Simulation summary

Bi$_{4}$Ti$_{3}$O$_{12}$ (BIT) (C2/m, no. 12), P = 12 GPa; DFT-PBE; hole effective mass m$_{h}$* harmonically averaged over directions 1.592 m_e
WS2, sheet, +1% biaxial strain in its plane; revPBE; lowest optical phonon frequency at Γ (imaginary shown as negative) 281.0 cm^-1
ScNi$_{2}$O$_{4}$ (P$\bar{1}$, no. 2); PBE+U; lattice parameter a 5.418 Å; lattice parameter b 5.456 Å; unit cell dimension c 5.970 Å
2H-WSe2 (P63/mmc), -1% biaxial strain in the (0001) plane; r2SCAN+rVV10; E$_{strain}$ 3.436 meV atom⁻¹; average of the two in-plane principal stresses (tension taken as positive) -2.586 GPa
ZrTiO4 (P-4m2), at 2.5 GPa; DFT-PBEsol; lowest optical phonon frequency at Γ (imaginary shown as negative) -142.0 cm^-1
La2PtO4 (I4/mmm); MACE-MPA-0 (machine-learned potential); volume per atom 15 Å³/atom
Co$_{3}$NiSi$_{8}$ (C2/m, no. 12), -1% [010] uniaxial strain; DFT-PBEsol; volume per atom 13 Å³/atom
cubic spinel CuRh$_{2}$O$_{4}$; DFT-PBEsol; electronic density of states near the Fermi level (within about 0.4 eV) 0.643 states/eV per atom; spin polarization P close to the Fermi level -27.68 %; maximum atom-resolved spin moment 0.227 μ_B; vs experimental value: CuRh2O4 (I41/amd): ordered moment = 0.56 μB (for Cu, reduced by quantum fluctuations, at 4 K, by neutron diffraction, on a powder)
Ag$_{2}$H$_{2}$PCl (Amm2, no. 38); PBE+D3(BJ); calculated density 5.200 g/cc; avg. NN distance r$_{NN}$ 1.990 Å; lattice parameter a 3.553 Å; lattice parameter b 4.093 Å; unit cell dimension c 12.48 Å; average distance from the Ag site to its first coordination shell 2.518 Å
Ba$_{2}$Hf$_{2}$SiCl$_{5}$ (Immm, no. 71); DFT-PBEsol; volume per atom 25 Å³/atom
ordered Al$_{0.5}$Ga$_{0.5}$As (P$\bar{4}$m2, no. 115); DFT-PBEsol; volume per atom 23 Å³/atom
L12 CoNi3 (Pm-3m); DFT-PBEsol; volume per atom 10 Å³/atom
ordered ZnS$_{0.875}$Te$_{0.125}$ (P3m1, no. 156), +2.4% uniaxial deformation along [11$\bar{2}$0], cell otherwise fixed; MACE-MPA-0 (machine-learned potential); E$_{strain}$ 3.690 meV atom⁻¹; σ$_{uniaxial}$ (tensile > 0) 2.274 GPa
V6AlAs (Pm-3); SevenNet-l3i5 (machine-learned potential); Voigt–Reuss–Hill shear modulus 45.68 GPa; E$_{VRH}$ 125.4 GPa; elastic modulus C$_{11}$ 222.0 GPa; elastic modulus C$_{12}$ 134.3 GPa; elastic modulus C$_{44}$ 46.94 GPa; Voigt-Reuss-Hill Poisson ratio ν$_{VRH}$ 0.372
Ta$_{2}$NbCN$_{2}$ (Imm2, no. 44), +2% equibiaxial strain in (001), other strain components zero; DFT-PBE; electronic density of states near the Fermi level (within about 0.4 eV) 0.246 states/eV per atom; E$_{strain}$ 19.20 meV atom⁻¹; average of the two in-plane principal stresses (tension taken as positive) 12.63 GPa
ordered ScGa$_{0.5}$Al$_{0.5}$ (Cmmm, no. 65), +1.6% (100) biaxial strain; DFT-PBE; lattice parameter a 6.185 Å; lattice parameter b 7.890 Å; unit cell dimension c 3.195 Å; calculated density 3.975 g/cc; avg. NN distance r$_{NN}$ 2.972 Å; shortest Ga–neighbor distance in the first coordination shell 2.972 Å
SrPbRu$_{2}$O$_{6}$ (Pmma, no. 51), Pmma ordering, 67% unlike pairs; DFT-PBEsol (remark: doubtful: it includes the strain energy of another functional's geometry); energy relative to the Imm2 ordering 2.682 meV atom⁻¹
NaGa4 (I4/mmm), -1.2% biaxial strain in the (001) plane; DFT-PBE; lowest optical phonon frequency at Γ (imaginary shown as negative) 64.89 cm^-1
h-boron nitride; r2SCAN+rVV10; volume per atom 9 Å³/atom; vs experimental value: volume = 9.04 Å³/atom (diffraction)
CrNbC (P2/m, no. 10); DFT (LDA); calculated density 7.612 g/cc; avg. NN distance r$_{NN}$ 2.000 Å; lattice parameter a 4.588 Å; lattice parameter b 2.959 Å; unit cell dimension c 5.061 Å; β (conventional cell) 94.89 degrees
La$_{4}$YLuO$_{9}$ (Cm, no. 8); DFT-PBEsol; shortest Y–neighbor distance in the first coordination shell 2.208 Å; maximum first-shell bond length around yttrium 2.243 Å
Sn4As (I4/mmm), on the lattice of Bi4As; AM05; electronic density of states near the Fermi level (within about 0.2 eV) 0.596 states/eV per atom
GePtS$_{2}$Se$_{2}$ (P3m1, no. 156); PBE+D3(BJ); lattice parameter a 3.590 Å; unit cell dimension c 21.57 Å; calculated density 6.756 g/cc; avg. NN distance r$_{NN}$ 2.469 Å; shortest Ge–neighbor distance in the first coordination shell 2.471 Å; maximum first-shell bond length around germanium 2.564 Å
Cs$_{2}$Se (dicesium selenide) (P6$_{3}$/mmc, no. 194), P = 2 GPa; DFT-r2SCAN; volume per atom 38 Å³/atom